Calculated properties

According to PET-OMat-S (machine-learned potential), TaIrRhZn [#119] has a formation energy from the elements of -0.58 eV/atom. At the MS1 level, KAuH2 [#71] shows a V/N of 19.1 Å3/atom. According to PET-MAD-S 1.6 (machine-learned potential), ordered Sc3SiTe1.5Se0.5 [#5] has a formation energy from the elements of -1.28 eV/atom. At the PBEsol level, Zr3N2 [#166] (on the lattice of Ti3N2) shows a DOS near E_F (about ±0.2 eV) of 0.346 states/eV per atom. At the RPA@r²SCAN level, Ba2RuH6 [#225] shows a formation energy from the elements of -0.59 eV/atom. According to r2SCAN, WSi2 (tungsten silicide) [#70] has a V/N of 13.4 Å3/atom. As measured, WSi2 (I4/mmm) has a volume of 13.48 Å³/atom (diffraction). According to HSE06, CaPdAs [#187] has a computed band-gap energy of 0.00 eV. According to r²SCAN+rVV10, NiAu5Sn6 [#148] has a DOS near E_F (about ±0.4 eV) of 0.355 states/eV per atom. At the PET-MAD-S 1.6 (machine-learned potential) level, NaIn2BiI6 [#146] shows a polycrystalline shear modulus in the Voigt-Reuss-Hill approximation of 2.89 GPa, a Young's modulus (Voigt–Reuss–Hill average) of 8.07 GPa, a single-crystal elastic constant C11 of 17.33 GPa, a single-crystal elastic constant C12 of 13.41 GPa, a single-crystal elastic constant C13 of 10.48 GPa and a single-crystal elastic constant C33 of 13.71 GPa. At the r²SCAN-L level, IrCu2Al [P2/m] (remark: doubtful: it includes the strain energy of another functional's geometry) shows a formation energy from the elements of -0.34 eV/atom. At the r2SCAN level, BaTa2O6 [P4/mmm] shows a formation energy from the elements of -3.23 eV/atom. At the PBEsol level, Rh3Mg2In [#123] (remark: without LO-TO splitting) shows a top zone-centre optical mode of 325 cm^-1. At the BLYP level, TiV2TaC4 [#160] (remark: doubtful: it includes the strain energy of another functional's geometry) shows a formation energy from the elements of -0.63 eV/atom. At the Tersoff (force field) level, β-beryllium monoxide (+1% uniaxial strain along [001]) shows an elastic strain energy of 1.149 meV per atom and a uniaxial stress σ (positive in tension) of 4.628 GPa. At the HSE06 level, Ca2MgTe3 [#164] shows a computed minimum vertical band gap of 3.204 eV. At the HSE06 level, Al4N3As [#25] shows a frequency of the lowest Γ-point optical mode (negative values denote imaginary frequencies) of 129.9 cm^-1. According to PBEsol+D3(BJ), La3Au3SbP2H3 [R3] has a computed minimum vertical band gap of 0.366 eV. At the HSE06+D3(BJ) level, HfSn2S6 [#148] (at 0.5 GPa) shows a computed minimum vertical band gap of 1.836 eV. According to PBEsol+D3(BJ), ordered Mg0.4Cd0.2Zn0.4Se [#160] (+1% biaxial strain in the (0001) plane) has a computed minimum vertical band gap of 1.291 eV. At the LDA level, Hg2GeTe4 [#82] (remark: doubtful: the gap is so narrow that the bands may be crossed or inverted) shows a computed band-gap energy of 0.05 eV. In the lab, it shows a band gap of 0.4 eV (polycrystal, Goldsmid-Sharp estimate from the measured Seebeck maximum). According to LDA, MgPb4Se3S2 [#71] (remark: doubtful: it includes the strain energy of another functional's geometry) has an alloy formation enthalpy from the Immm parent compounds MgPb4S5 and MgPb4Se5 of 9.106 meV per atom. According to r2SCAN, CaRhZn2 [#160] has a DOS near E_F (about ±0.2 eV) of 0.468 states/eV per atom, a Fermi velocity averaged over the Fermi surface of 4.757 10⁵ m/s, a Drude plasma energy ħω_p averaged over directions of 4.651 eV, an ω_p (basal plane) of 5.300 eV, a bare c-axis plasma frequency ω_p,c of 2.952 eV and a direction-averaged ρλ of 14.94 10⁻¹⁶ Ω m². According to DD-RSH-CAM, ordered In2STe1.5Se0.5 [#1] (-2% biaxial strain in the (010) plane) has a computed band-gap energy of 2.05 eV. At the rVV10 level, 3R-tantalum disulphide (-1% biaxial strain in the (0001) plane) shows a frequency of the lowest Γ-point optical mode (negative values denote imaginary frequencies) of 219.6 cm^-1. At the PBEsol level, YCu3P [#107] (on the lattice of YRh3P) shows a DOS near E_F (about ±0.2 eV) of 0.391 states/eV per atom, a Drude plasma energy ħω_p averaged over directions of 4.847 eV, an ω_p (basal plane) of 4.343 eV, a bare c-axis plasma frequency ω_p,c of 5.723 eV, a direction-averaged ρλ of 13.31 10⁻¹⁶ Ω m² and a basal-plane ρλ of 15.47 10⁻¹⁶ Ω m². According to HSE06+D3(BJ), GeSnS2Se2 [Cm] has a computed minimum vertical band gap of 1.368 eV and a hole effective mass (harmonic mean over directions) of 0.490 m_0. According to r2SCAN, CsRbMg2Sb2 [P4mm] has a V/N of 35.7 Å3/atom. According to PBEsol, MgTiF6 [R-3] has a V/N of 14.3 Å3/atom. According to PBEsol, Sr3SnO4 [#38] has a hole effective mass (harmonic mean over directions) of 0.617 m_0. According to r2SCAN, BaCu2HfS4 [#23] has an ε_s of 13.0. At the PBEsol level, Nb8V [#139] shows a frequency of the lowest Γ-point optical mode (negative values denote imaginary frequencies) of 111.7 cm^-1. At the PET-OMat-S (machine-learned potential) level, ZnRh2 [Fd-3m] shows a V/N of 15.5 Å3/atom.